According to r2SCAN, indium substituting for zinc (In$_{\mathrm{Zn}}$) (site 1 of 2) in GaZn$_{2}$Ag (R3m) (12.5% In-doped) has a lattice constant a of 2.965 Å, a lattice constant c of 26.06 Å, a mean distance from the doped site to its 12 nearest neighbours of 2.910 Å and a change in volume per atom of 4.412 %. According to r2SCAN, RhMnAsO (P4/nmm) has a lattice constant a of 3.954 Å and a lattice constant c of 8.917 Å. At the r2SCAN level, N substituting for P (site 4 of 8) in Ga5Al3P8 (Cm) (1 in 16) shows a lattice constant a of 24.96 Å, a lattice constant b of 3.826 Å, a lattice constant c of 6.618 Å, a mean distance from the doped site to its 4 nearest neighbours of 2.061 Å and a change in volume per atom of -3.432 %. According to PBEsol, Al$_{3}$Co$_{2}$Rh (P4/mmm) has a lattice constant a of 2.883 Å, a lattice constant c of 8.597 Å, a density of 7.014 g/cm³, a mean distance to the nearest neighbour of 2.476 Å and a shortest distance between two atoms of 2.459 Å. At the PBEsol level, Co$_{2}$Fe (P2$_{1}$/m) shows a lattice constant a of 2.434 Å, a lattice constant b of 3.915 Å, a lattice constant c of 6.449 Å, a density of 9.560 g/cm³, a mean distance to the nearest neighbour of 2.408 Å and a mean distance from Fe to its 12 nearest neighbours of 2.424 Å. At the HSE06 level, germanium substituting for silicon (Ge$_{\mathrm{Si}}$) in silica (SiO$_{2}$) (Pnnm) (1 of 16 replaced) shows a lattice constant a of 5.042 Å, a lattice constant b of 8.899 Å and a change in volume per atom of 0.313 %. At the r2SCAN level, Be$_{3}$Sr$_{3}$LiB$_{3}$O$_{9}$F$_{4}$ (R3m) shows a lattice constant a of 10.47 Å and a lattice constant c of 8.307 Å. Experimentally, it has a = 10.306, c = 8.346 Å (153 K, diffraction). According to r2SCAN, InMgCsAs$_{2}$ (C2/m) has a lattice constant a of 14.16 Å, a lattice constant b of 4.440 Å and a lattice constant c of 10.49 Å. According to r2SCAN, CuNa$_{2}$F$_{4}$ (P2$_{1}$/c) has a lattice constant a of 3.260 Å, a lattice constant b of 9.167 Å, a lattice constant c of 5.580 Å, a density of 3.698 g/cm³, a mean distance to the nearest neighbour of 2.014 Å and a β of the conventional cell of 92.27 °. Measurements on it find a = 3.267 Å (single crystal, single-crystal X-ray diffraction, on the paper's own axes). At the r2SCAN level, vanadium substituting for tantalum in TaTi$_{3}$C$_{2}$N$_{2}$ (R$\bar{3}$m) (1 of 4 replaced) shows a lattice constant a of 3.041 Å, a lattice constant c of 29.81 Å, a mean distance from the doped site to its 6 nearest neighbours of 2.153 Å and a change in volume per atom of -1.327 %. According to r2SCAN, vacancy-ordered double perovskite rubidium hexabromotitanate(IV) has a lattice constant a of 10.56 Å. Measurements on it find a = 10.39 Å (K2PtCl6 type, X-ray powder diffraction). At the r2SCAN level, cadmium substituting for gallium (Cd$_{\mathrm{Ga}}$) in GaRh$_{2}$CaGe (I4mm) (1 of 5 replaced) shows a lattice constant a of 4.219 Å, a lattice constant c of 10.28 Å, a mean distance from the doped site to its 5 nearest neighbours of 2.647 Å and a change in volume per atom of 1.738 %.